DFT results

crystal	symmetry	method	r2SCAN Reuss-averaged bulk modulus at 300 K [GPa]	lab value
SmTeBr	Pnma	r2SCAN, Reuss's bound at 300 K	55.9	-
Mo2P3	P-6m2	r2SCAN, Reuss's bound at 300 K	167.2	-
BaEu2SiO5	I4/mcm	r2SCAN, Reuss's bound at 300 K	89.3	-
MoP3	Pnma	r2SCAN, Reuss's bound at 300 K	142.6	-
rock-salt TiC	Fm-3m	r2SCAN, Reuss's bound at 300 K	253.9	bulk modulus 242 GPa (NaCl structure, from elastic constants)
LiRh2P	Fm-3m	r2SCAN, Reuss's bound at 300 K	193.5	-
AlWO4	Immm	r2SCAN, Reuss's bound at 300 K	246.6	-
wurtzite AlP	P63mc	r2SCAN, Reuss's bound at 300 K	89	AlP (F-43m): bulk modulus 95 GPa
Al3B4N	Cm	r2SCAN, Reuss's bound at 300 K	171	-
LaThP2	R-3m	r2SCAN, Reuss's bound at 300 K	92.1	-
sphalerite ZnSe	-	r2SCAN, Reuss's bound at 300 K	63.3	bulk modulus 62.4 GPa
Rb2LuSi4O10F	P21/m	r2SCAN, Reuss's bound at 300 K	52.7	-
PrAgSn	P63mc	r2SCAN, Reuss's bound at 300 K	65.7	-
trigonal Li2ZrF6	-	r2SCAN, Reuss's bound at 300 K	56.8	-
AlGe3Si6	I-4m2	r2SCAN, Reuss's bound at 300 K	81	-
antifluorite Be2C	-	r2SCAN, Reuss's bound at 300 K	196	-